BEEF-vdW gives scandium gold germanide (ScAuGe) (No. 187) a formation energy per atom of -0.62 eV atom⁻¹.
optB86b-vdW predicts that PbGaCl3 (R3c) has a total magnetic moment per atom of 0.00 μ_B/atom.
DFT-PBEsol predicts that KGeTe (No. 63) has a formation energy per atom of -0.36 eV atom⁻¹.
DFT-r2SCAN predicts that CaTl4O2 (P-3m1) has a total magnetic moment per atom of 0.00 μ_B/atom.
DFT-r2SCAN gives RbBa4Sb3O (No. 140) an ε∞ (r2SCAN) of 6.94.
DFT-r2SCAN predicts that ZnInO(BO3) (No. 12) has a VB1–VB2 splitting at the VBM of 0.61 eV, a minimum interband spacing to the next-higher band over near-edge electron states of 1.83 eV and a closest approach in energy of the top valence band to the next lower band around the VBM of 0.48 eV.
DFT-HSE06 predicts that Cs3GeI3Br2 (No. 25) has a computed band-gap energy of 1.79 eV.
HSE06+D3 predicts that mercury hafnium chloride (Hg3HfCl6) (No. 12) has a computed Eg (direct) of 3.11 eV, a volumetric mass density of 6.27 g cm⁻³ and a decomposition energy (negative if stable) of -14 meV atom⁻¹.
r2SCAN with spin-orbit coupling predicts that rubidium palladium selenide (RbPd2Se3) (No. 164) has a spin-orbit split-off energy ΔSO (r2SCAN) of 0.154 eV, a valence-band-edge spin splitting calculated with r²SCAN of 0.000 meV, a r2SCAN Rashba coefficient αR at the valence band maximum of 0.00 eV Å, a r²SCAN spin-splitting energy ΔE at the CBM of 0.000 meV and a Rashba parameter at the conduction band minimum (r2SCAN) of 0.00 eV Å.
Boltzmann equation in PBEsol gives lithium zinc tungsten nitride (Li4ZnWN4) (No. 59) (temperature: 300) an average phonon thermal conductivity at 300 K from Boltzmann transport with the PBEsol functional of 9.48 W/(m·K), a lowest directional κL at 300 K from the PBEsol phonon Boltzmann transport equation of 6.90 W/(m·K), a κL,max/κL,min at 300 K from the PBEsol phonon BTE of 1.62, a mean relative phonon linewidth at 300 K (BTE, PBEsol) of 1.8 % and a coherence fraction κC/κL at 300 K (PBEsol, BTE) of 4 %.
r2SCAN, of the electrons alone, at long wavelengths predicts that LiAlS2 (lithium aluminum disulfide) (No. 33) has a refractive index anisotropy (Δn) of 0.033 and an optical refractive index of 2.002.
DFT-r2SCAN gives ZrF4 (zirconium fluoride) (No. 121) a V/N of 11.1 Å3/atom. When ZrF4 (P42/m) is measured, the volume is 12.04 Å³/atom (293 K, diffraction).
r2SCAN+rVV10 predicts that hexagonal yttria (No. 164) has a volumetric mass density of 5.59 g cm⁻³, a decomposition energy (negative if stable) of 41 meV atom⁻¹ and an energy of cohesion of 7.33 eV atom⁻¹. In the lab, Y2O3 (cubic, Ia-3) shows a cohesive energy of 7.2726 eV per atom (0 K). In the lab, Y2O3 (cubic, Mn2O3 type, Ia-3) shows a density of 5.01 g/cm³ (X-ray cell dimensions).
DFT-r2SCAN gives stibnite (Sb2S3) (Pnma) a total magnetic moment per atom of 0.00 μ_B/atom.
Boltzmann equation in PET-MAD, on a structure that the potential relaxed and DFT didn't gives thallium copper tin selenide (Tl2Cu2Sn3Se8) (No. 12) (temperature: 300) an off-diagonal fraction κOD/κL at 300 K (phonon Boltzmann transport, MLFF) of 31 % and a phonon MFP at 50% of cumulative κL at 300 K from the Boltzmann transport equation with an MLIP of 3.0 nm.
DFT-r2SCAN gives Mn3GeS4 (Pm-3m) a formation energy per atom of -0.83 eV atom⁻¹.
DFT-r2SCAN predicts that Sc3BC (R-3m) has a V/N of 16.1 Å3/atom.
DFT-r2SCAN predicts that KNO (P-1) has a volumetric mass density of 2.42 g cm⁻³, a decomposition energy (negative if stable) of 18 meV atom⁻¹ and an energy of cohesion of 3.68 eV atom⁻¹.
DFT-r2SCAN gives V3SbS6 (Cm) a maximum on-site magnetic moment of 1.16 Bohr magnetons, a net magnetization of 0.00 T and a FM stabilisation energy against the most favourable competing order of -64 meV per magnetic atom.
G0W0 from r2SCAN (with r2SCAN's spin-orbit coupling added) gives GaSb(PO4)2 (P1) a computed direct bandgap Eg,dir (G0W0 with SOC) of 7.09 eV and a computed minimum direct gap minus fundamental gap from G0W0 with spin-orbit coupling of 0.30 eV.
DFT-r2SCAN gives Sc3Ir3SiP2 (P-62m) a V/N of 15.2 Å3/atom.
DFT-r2SCAN gives strontium tungsten oxide (Sr7W4O19) (No. 15) a V/N of 13.3 Å3/atom.
DD-r2SCANH with spin-orbit coupling gives ordered K0.5Li0.5I (No. 33) a computed band-gap energy of 6.07 eV.
DFT-r2SCAN gives Ca2ThSiN4 (I-42d) a volumetric mass density of 6.08 g cm⁻³ and an energy of cohesion of 5.64 eV atom⁻¹.